compound & space group & system & measured & functional & remark & volume [Å³ per atom] \\
\hline
Pt3Cu2Al & Cmmm & - & - & DFT (PBEsol) & - & 13 \\
Cu2AuBa & R-3m & - & - & DFT (PBEsol) & - & 22 \\
PtPd2Tl & P4/mmm & +1.6% biaxial strain in the (001) plane & - & DFT (PBEsol) & - & 16 \\
Nb3Co8Pt & P3m1 & - & - & DFT (r2SCAN) & - & 13 \\
SnTl2F2Cl4 & C2/m & - & - & rev-vdW-DF2 & - & 25 \\
CuSn6TeSe & P-6 & - & - & DFT (PBEsol) & - & 25 \\
AlGa5As4Sb2 & P3m1 & +1.2% biaxial strain parallel to (0001) & - & DFT (r2SCAN) & - & 25 \\
La2CaSe3 & P-3m1 & - & - & BLYP & - & 30 \\
Al5Ni2Ti & P2/m & - & - & DFT (r2SCAN) & - & 14 \\
Ga2CuPSe2 & I-4m2 & - & - & DFT (LDA) & - & 21 \\
MoAg2 & Immm & - & - & DFT (PBEsol) & - & 16 \\
Sn4Ni8CaSr & I422 & +2.4% biaxial strain parallel to (110) & - & DFT (r2SCAN) & - & 17 \\
SnMn3 & Pm-3n & - & SnMn3 (P63/mmc): volume 15.77 Å³/atom (diffraction) & PET-OMat-S (machine-learned potential) & not the ground state & 15 \\
Sn4Au & I41/a & - & Sn4Au (Aea2): volume 24.84 Å³/atom (diffraction) & DFT (r2SCAN) & - & 26 \\
AlGaIn4Sb6 & Cm & - & - & PET-MAD-S 1.6 (machine-learned potential) & - & 33 \\
Cu8CoTi7 & Pmm2 & - & - & DFT (PBEsol) & - & 13 \\
TaY3O7 & Cmcm & - & TaY3O7 (C2221): volume 13.17 Å³/atom (diffraction) & PET-OMat-S (machine-learned potential) & - & 13 \\
CuNbO3 & P21/c & -1% biaxial strain in the (001) plane & unstrained CuNbO3 (C2/m): volume 13.54 Å³/atom (diffraction) & DFT (PBEsol) & - & 11 \\
ReSnTe4 & P2/m & - & - & r2SCAN+rVV10 & - & 28 \\
TaCd2N3 & C2/m & [100] axis strained uniaxially by +0.8% & - & hybrid DFT (HSE06) & - & 13 \\
Bi2Zr3Sb & Cmcm & - & - & DFT (PBEsol) & - & 24 \\
SnGe4Si7 & Cm & -1% biaxial strain parallel to (010) & - & DFT (PBEsol) & - & 22 \\
Mo3ZrS8 & Imm2 & -2% biaxial strain parallel to (010) & - & r2SCAN+D3(BJ) & - & 18 \\
Al2CuIr & Cmme & at 6 GPa & - & hybrid DFT (HSE06) & - & 13 \\
RhInCu2 & Pmm2 & - & - & DFT (r2SCAN) & - & 14 \\
Ti2Ca3O7 & I4/mmm & - & - & OFR2 & - & 12 \\
Pt2ScSi2 & I4/mmm & - & - & MACE-MPA-0 (machine-learned potential) & - & 16 \\
CoTaTe5 & Cmcm & - & - & r2SCAN+rVV10 & - & 26 \\
Ni3Fe2Ge & P-3m1 & at 1.5 GPa & - & DFT (PBEsol) & - & 11 \\
Hf & R-3m & - & Hf (P63/mmc): volume 22.35 Å³/atom (diffraction) & DFT (r2SCAN) & - & 22 \\
Mg4HgS5 & I-4 & - & - & DFT (r2SCAN) & - & 23 \\
Hf2Ti6SiGe3 & C2 & - & - & PET-OMat-S (machine-learned potential) & - & 17 \\